DFT results

Q: What does TPSS give for YScAgIn [F-43m]?
A: The ΔHf is -0.4 eV atom⁻¹.

Task: estimate the GFN1-xTB (tight binding) result for InGaN2 [P3m1] (-3% uniaxial strain along [0001]) (remark: without LO-TO splitting).
Answer: highest-frequency Γ mode without LO–TO splitting 483 cm^-1

Q: What does HSE06 give for HfTi2Hg3 [P4/mmm] (remark: without LO-TO splitting)?
A: The highest-frequency Γ mode without LO–TO splitting is 200 cm^-1.

Q: What does PET-OMAD-S (machine-learned potential) give for cubic BaF2 [Fm-3m] (started as C2/m) (remark: without LO-TO splitting)?
A: The highest-frequency Γ mode without LO–TO splitting is 236 cm^-1.
Experimentally, it has a highest zone-centre phonon of 240.9 cm⁻¹ (fluorite, single crystal, 300 K, Raman spectroscopy).

Task: estimate the SevenNet-0 (machine-learned potential) result for Fe7Ni [Im-3m].
Answer: wavenumber of the lowest-lying optical phonon at the Brillouin zone centre (negative if imaginary) 65.37 cm^-1

Task: estimate the HSE06 result for Ba3SrTa2O9 [P-3m1] (-2% biaxial strain parallel to (0001)).
Answer: calculated min. direct gap 5.057 eV

Task: estimate the vdW-DF3-opt1 result for L12 Pd3Sn (biaxially strained by +3% in the (110) plane, cell otherwise fixed) (remark: without LO-TO splitting).
Answer: highest-frequency Γ mode without LO–TO splitting 193 cm^-1

Task: estimate the HSE06 result for ZnLaRu2Ge2 [P4mm].
Answer: mean atomic volume 19 A^3/atom

Q: What does HSE06 give for Au2In2PdSb [R3m]?
A: The mean atomic volume is 23 A^3/atom.

Task: estimate the PET-OMat-S (machine-learned potential) result for HfTiNbAu [P4mm].
Answer: C44 63.61 GPa, νH 0.355, speed of sound (longitudinal, polycrystalline) 4.080 km s⁻¹, transverse elastic wave velocity in the polycrystal 1.937 km s⁻¹ and θD from elastic constants 245.1 K

Task: estimate the MACE-MPA-0 (machine-learned potential) result for LiMgPdSn-type VFeCoSi.
Answer: mean atomic volume 11 A^3/atom

Task: estimate the rev-vdW-DF2 result for La2TaNbSe8 [C2].
Answer: mean atomic volume 27 A^3/atom

Q: What does HSE06 give for AlB2-type calcium disilicide (remark: without LO-TO splitting)?
A: The highest-frequency Γ mode without LO–TO splitting is 449 cm^-1.
In the lab, CaSi2 (layered Zintl phase, R-3m) shows a highest zone-centre phonon of 415 cm⁻¹ (powder, Raman spectroscopy).

Task: estimate the HSE06 result for HfZr2N [C2].
Answer: calculated energy gap 0.0 eV

Task: estimate the GGA-PBEsol result for MgHgZn3S5 [R3m].
Answer: directional harmonic mean hole mass ⟨1/mh*⟩⁻¹ 0.453 m0

Task: estimate the r²SCAN result for LaCo3Pd2 [Cmmm] (under uniaxial strain of -2% in the [010] direction).
Answer: maximum first-shell bond length around cobalt 2.657 Å and mean transverse strain ε_trans 0.850 %

Q: What does GGA-PBEsol give for Ga7NP6 [R3m]?
A: The ΔHf is -0.3 eV atom⁻¹.

Q: What does GGA-PBEsol give for InAl2PAs2 [I-4m2]?
A: The transverse elastic wave velocity in the polycrystal is 2.955 km s⁻¹ and the θD from elastic constants is 341.8 K.

Task: estimate the PBEsol+D3(BJ) result for Cs3RbAu2P2 [Pm].
Answer: ΔHf -0.5 eV atom⁻¹

Q: What does r²SCAN give for AuVS2 [R-3m] (remark: without LO-TO splitting)?
A: The highest-frequency Γ mode without LO–TO splitting is 480 cm^-1.

Q: What does GGA-PBEsol give for MnHfF6 [R-3] (remark: doubtful)?
A: The directional harmonic mean hole mass ⟨1/mh*⟩⁻¹ is 1.771 m0.

Q: What does r²SCAN give for SrAg2SiS3Se [P1]?
A: The directional harmonic mean hole mass ⟨1/mh*⟩⁻¹ is 0.408 m0, the Hill shear modulus is 18.06 GPa, the polycrystalline Young's modulus (Hill) is 48.10 GPa, the νH is 0.332 and the speed of sound (longitudinal, polycrystalline) is 3.941 km s⁻¹.

Q: What does r²SCAN give for MgSc2Ir [P4/mmm] (in the MgSc2Ni lattice)?
A: The density of electronic states g(E) within roughly 0.2 eV on either side of the Fermi level is 0.630 states/eV per atom, the isotropically averaged Drude plasma energy is 3.589 eV, the intraband plasma energy for polarisation parallel to the basal plane is 3.989 eV, the intraband plasma energy for polarisation parallel to the c axis is 2.612 eV, the orientation-averaged ρλ product is 15.24 10⁻¹⁶ Ω m² and the ρλ perpendicular to the c-axis is 12.93 10⁻¹⁶ Ω m².

Q: What does r²SCAN give for Ni4MnCu3 [Fmm2]?
A: The total magnetic moment per atom is 0.8 μB/atom.

Task: estimate the SOGGA11 result for VNi [P4/mmm].
Answer: mean atomic volume 13 A^3/atom

Task: estimate the r²SCAN result for fluorite-type PtSn2 [Fm-3m] (+2.4% biaxial strain parallel to (110)).
Answer: ρ_calc 10.32 g/cm³, nearest-neighbor distance averaged over all atoms 2.798 Å, shortest bond length from Pt to its first coordination sphere 2.798 Å, maximum first-shell bond length around platinum 2.859 Å and strain perpendicular to the (110) plane -2.642 %

Q: What does GGA-PBEsol give for cubic zinc telluride (under uniaxial strain of -1.2% in the [110] direction)?
A: The mean atomic volume is 28 A^3/atom.
In experiments on unstrained ZnTe (F-43m), the volume is 28.22 Å³/atom (diffraction).

Task: estimate the LDA result for CsRb2As [Fm-3m].
Answer: electron effective mass m* 0.09 m0

Task: estimate the SG4 result for CaCu2Sn2 [C2/m].
Answer: mean atomic volume 21 A^3/atom

Q: What does AM05 give for LaCo2Sn2B [P4/mmm]?
A: The density of electronic states g(E) within roughly 0.2 eV on either side of the Fermi level is 0.846 states/eV per atom, the DOS spin polarization near EF is -14.31 % and the largest single-site spin moment (m_max) is 0.787 Bohr magnetons.

Q: What does WC give for Nb5Mo3 [P4/mmm] (+2% biaxial strain parallel to (100))?
A: The density of electronic states g(E) within roughly 0.2 eV on either side of the Fermi level is 0.836 states/eV per atom.

Task: estimate the r²SCAN result for Ta2RuNi [P4/mmm].
Answer: wavenumber of the lowest-lying optical phonon at the Brillouin zone centre (negative if imaginary) 95.66 cm^-1